First-principles data

According to r²SCAN, Sc2Se3 [Fddd] has an a-axis lattice constant of 7.737 angstrom, a lattice parameter b of 10.89 angstrom and a cell parameter along the c axis of 23.10 angstrom. Measurements on Sc2Se3 (Fddd) find a = 7.668, b = 10.846 Å (diffraction cell quoted from ICSD 651804, on the paper's own axes). At the r²SCAN+rVV10 level, Nb substituting for Pt (site 1 of 2) in TiSnPt2S8 [P2/m] (1 in 4) shows an a-axis lattice constant of 6.173 angstrom, a lattice parameter b of 3.507 angstrom, a cell parameter along the c axis of 11.32 angstrom, an avg. dopant–NN distance (6 neighbors) of 2.504 angstrom and a ΔV/V (per-atom volumes) of 2.088 %. According to r²SCAN, RbAu$_{3}$Si [R3, #146] has an a-axis lattice constant of 6.808 angstrom and a cell parameter along the c axis of 8.756 angstrom. According to r²SCAN, MgSnSi2O7 [C2] has an a-axis lattice constant of 6.489 angstrom, a lattice parameter b of 8.375 angstrom and a cell parameter along the c axis of 4.686 angstrom. At the r²SCAN level, a substitutional arsenic impurity at the tellurium site (next to 2 Cd and 2 Zn) in Cd$_{3}$ZnS$_{2}$Te$_{2}$ [Pmm2, #25] (1 out of 8) shows an a-axis lattice constant of 4.201 angstrom, a lattice parameter b of 4.332 angstrom, a cell parameter along the c axis of 12.26 angstrom, an avg. dopant–NN distance (4 neighbors) of 2.502 angstrom and a ΔV/V (per-atom volumes) of -1.665 %. At the r²SCAN level, Rh2NiAl3 [P4/mmm] shows an a-axis lattice constant of 2.962 angstrom, a cell parameter along the c axis of 8.714 angstrom, a D$_{calc}$ of 7.501 g/cm³, an average nearest-neighbour interatomic distance of 2.537 angstrom and a smallest interatomic separation of 2.500 angstrom. According to r²SCAN, Ta9ReSi17 [C2] has an a-axis lattice constant of 14.10 angstrom, a lattice parameter b of 8.278 angstrom and a cell parameter along the c axis of 8.187 angstrom. At the r²SCAN level, a substitutional chlorine impurity at the hydrogen site in cubic K$_{2}$SiH$_{6}$ [Fm$\bar{3}$m, #225] (1 out of 24) shows an a-axis lattice constant of 7.913 angstrom, a mean nearest-neighbor distance d$_{NN}$ of the dopant site of 2.485 angstrom and a ΔV/V (per-atom volumes) of 6.595 %. At the GGA-PBEsol level, CrMn$_{3}$S$_{6}$ [R$\bar{3}$, #148] shows an a-axis lattice constant of 5.675 angstrom and a cell parameter along the c axis of 15.96 angstrom. According to r²SCAN, a substitutional aluminum impurity at the platinum site in YPt$_{2}$Ge [P6$_{3}$/mmc, #194] (1 out of 16) has an a-axis lattice constant of 4.375 angstrom, a cell parameter along the c axis of 9.065 angstrom, an avg. dopant–NN distance (11 neighbors) of 2.867 angstrom and a ΔV/V (per-atom volumes) of 0.905 %. At the r²SCAN level, a substitutional antimony impurity at the germanium site in Hf$_{3}$GeN$_{2}$ [P6$_{3}$/mmc, #194] (16.7% Sb substitution) shows an a-axis lattice constant of 3.188 angstrom, a cell parameter along the c axis of 19.18 angstrom, an avg. dopant–NN distance (12 neighbors) of 3.044 angstrom and a ΔV/V (per-atom volumes) of 1.153 %. At the r²SCAN level, LiScRhSb [F$\bar{4}$3m, #216] shows an a-axis lattice constant of 6.407 angstrom. At the HSE level, a substitutional cobalt impurity at the nickel site in Sc$_{2}$Ni$_{2}$O$_{7}$ [Fd$\bar{3}$m, #227] (1 out of 8) shows an a-axis lattice constant of 9.417 angstrom, an avg. dopant–NN distance (6 neighbors) of 1.845 angstrom and a ΔV/V (per-atom volumes) of 0.128 %. According to HSE, ZnHfN$_{2}$ [P3m1, #156] has an a-axis lattice constant of 3.249 angstrom, a cell parameter along the c axis of 5.296 angstrom, a D$_{calc}$ of 9.326 g/cm³, an average nearest-neighbour interatomic distance of 2.034 angstrom and a smallest interatomic separation of 1.939 angstrom. According to r²SCAN, Hf$_{6}$VBi$_{2}$ [P31m, #157] has an a-axis lattice constant of 7.824 angstrom and a cell parameter along the c axis of 3.738 angstrom. At the GGA-PBEsol level, K2CuPbN6O12 [Fmmm] shows an a-axis lattice constant of 10.61 angstrom, a lattice parameter b of 10.61 angstrom and a cell parameter along the c axis of 10.62 angstrom. In experiments on it, a = 10.75, c = 10.5 Å (β, 275 K, pseudotetragonal Fmmm cell, incommensurate structure, on the paper's own axes). At the r²SCAN level, a substitutional antimony impurity at the nitrogen site in InN (1 out of 18) shows an a-axis lattice constant of 3.601 angstrom, a cell parameter along the c axis of 5.833 angstrom, an avg. dopant–NN distance (4 neighbors) of 2.624 angstrom and a ΔV/V (per-atom volumes) of 5.026 %. At the r²SCAN level, a substitutional zinc impurity at the copper site in Cu$_{2}$HgGeS$_{2}$Te$_{2}$ [Fmm2, #42] (1 out of 8) shows an a-axis lattice constant of 8.465 angstrom, a lattice parameter b of 8.314 angstrom, a cell parameter along the c axis of 11.13 angstrom, an avg. dopant–NN distance (4 neighbors) of 2.519 angstrom and a ΔV/V (per-atom volumes) of 1.323 %. According to r²SCAN, a substitutional niobium impurity at the tantalum site in D022 TaAl$_{3}$ [I4/mmm, #139] (1 out of 9) has an a-axis lattice constant of 3.835 angstrom, a cell parameter along the c axis of 8.513 angstrom, an avg. dopant–NN distance (12 neighbors) of 2.816 angstrom and a ΔV/V (per-atom volumes) of 0.077 %. According to HSE, monoclinic Cu$_{2}$SiS$_{3}$ has an a-axis lattice constant of 6.350 angstrom, a lattice parameter b of 11.23 angstrom, a cell parameter along the c axis of 6.300 angstrom and a conventional unit cell angle β of 107.8 degrees. Measurements on Cu2SiS3 (Cc) find a = 6.33, b = 11.23, c = 6.27 Å (powder, on the paper's own axes). According to r²SCAN, Ti$_{4}$WC$_{4}$N [R$\bar{3}$m, #166] has an a-axis lattice constant of 3.048 angstrom and a cell parameter along the c axis of 37.40 angstrom. At the r²SCAN level, Re substituting for Mo in VMoC [P3m1] (25% Re) shows an a-axis lattice constant of 2.963 angstrom, a cell parameter along the c axis of 4.536 angstrom, an avg. dopant–NN distance (3 neighbors) of 2.091 angstrom and a ΔV/V (per-atom volumes) of -1.014 %. At the r²SCAN level, SrNiCuGa [R3m] shows an a-axis lattice constant of 4.193 angstrom and a cell parameter along the c axis of 15.76 angstrom. According to rVV10, MoVSeTe$_{3}$ [C2/m, #12] has an a-axis lattice constant of 27.94 angstrom, a lattice parameter b of 3.555 angstrom, a cell parameter along the c axis of 6.167 angstrom, a D$_{calc}$ of 6.742 g/cm³, an average nearest-neighbour interatomic distance of 2.621 angstrom and a conventional unit cell angle β of 101.7 degrees.